Simulation summary

NaEu2Cu2P3 (space group R-3m) was studied in DFT (PBE), where its atomic volume equals 20.6 Å^3/atom.
CuZn2GaTe4 (space group I-42m) was studied in r2SCAN+rVV10, where its enthalpy of formation equals -0.42 eV/atom.
Cs2Np3O11 (space group P4mm) was studied in r2SCAN meta-GGA, where its atomic volume equals 18.7 Å^3/atom.
CsFeF4 (space group P4/mmm) was studied in r2SCAN+U, where its site magnetic moment (max.) equals 4.02 Bohr magnetons, its μ_0M_s equals 0.00 T and its E(lowest non-FM order) − E(FM) equals -108 meV per magnetic atom.
Na5Mn2BiP2 (space group Cmcm) was studied in r2SCAN+rVV10, where its enthalpy of formation equals -0.56 eV/atom.
Fe3AsO6 (space group P1) was studied in r2SCAN meta-GGA (remark: the magnetic order is undecided), where its net magnetization equals 0.00 μ_B/atom.
Cd2SiTe4 (space group I-4) was studied in r2SCAN meta-GGA, where its calculated density equals 5.45 g/cm3, its E_hull (compound itself excluded from the hull) equals 10 meV/atom and its atomisation energy per atom equals 2.63 eV/atom.
Within r2SCAN+rVV10, Cd3Si8P8Br6 (space group P312) is found to have a calculated density of 3.46 g/cm3, an E_hull (compound itself excluded from the hull) of 14 meV/atom and an atomisation energy per atom of 3.66 eV/atom.
In experiments on VBr2 (P-3m1), the density is 4.52 g/cm³ (298 K). Within r2SCAN+U, vanadium(II) bromide (space group P312) is found to have a calculated density of 4.52 g/cm3 and an E_hull (compound itself excluded from the hull) of 72 meV/atom.
Within DFT (PBE), ScNiBN (space group P4/nmm) is found to have a modulus of elasticity in shear of 104 GPa and an elastic modulus (E) of 265 GPa.
Within r2SCAN+D4, PH4Cl3 (space group Cmc2_1) is found to have an enthalpy of formation of -0.50 eV/atom.
CsCuO2 (space group Cmcm) was studied in DFT (PBE), where its enthalpy of formation equals -1.00 eV/atom.
Within r2SCAN linear response, mean field, BaSrTc2O6 (space group Fm-3m) (transition: Néel) is found to have a molecular-field Néel point from a linear-response calculation of 1192 K.
MnFe2S4 (space group Fd-3m) was studied in r2SCAN+rVV10, where its net magnetization equals 0.71 μ_B/atom.
In the lab, Na2GeTeO6 (P-31c) shows a volume of 11.96 Å³/atom (diffraction). Within HSE06 hybrid DFT, Na2GeTeO6 (space group P-31c) is found to have an atomic volume of 12.0 Å^3/atom.
Within r2SCANh, LiCaP (space group P6_3/mmc) is found to have a computed E_g^dir of 2.48 eV, a calculated density of 2.24 g/cm3 and an E_hull (compound itself excluded from the hull) of 25 meV/atom.